tetragonal FOY; optB86b-vdW; volume 13 Å³ per atom [experiment: FOY (R-3m): volume 13.10 Å³/atom (diffraction)]
FrO12Te2V3 in No. 173; r2SCAN; volume 15 Å³ per atom